Dy2Sc3S6 (C2/m) was studied in the Hubbard-I limit (on PBEsol, with multiplets scaled to measurement), where its f-ion valence in the Hubbard-I approximation equals 3 and its valence-band-to-f charge-transfer energy in the Hubbard-I approximation equals 1.6 eV.
Yb2Ge (Fm-3m) was studied in the Hubbard-I limit (on PBEsol, with multiplets scaled to measurement), where its f-ion valence in the Hubbard-I approximation equals 2.
Within the Hubbard-I limit (on PBEsol, with multiplets scaled to measurement), Ca2YbIn2H2 (I4/mmm) is found to have a f-ion valence in the Hubbard-I approximation of 2.
SmTaO4 (P21/c) was studied in the Hubbard-I limit (on PBEsol, with multiplets scaled to measurement), where its f-ion valence in the Hubbard-I approximation equals 3 and its valence-band-to-f charge-transfer energy in the Hubbard-I approximation equals 4.5 eV.
Within the Hubbard-I limit (on PBEsol, with multiplets scaled to measurement), YbGa3 (Pm-3m) is found to have a f-ion valence in the Hubbard-I approximation of 3 and a valence-band-to-f charge-transfer energy in the Hubbard-I approximation of 0.7 eV.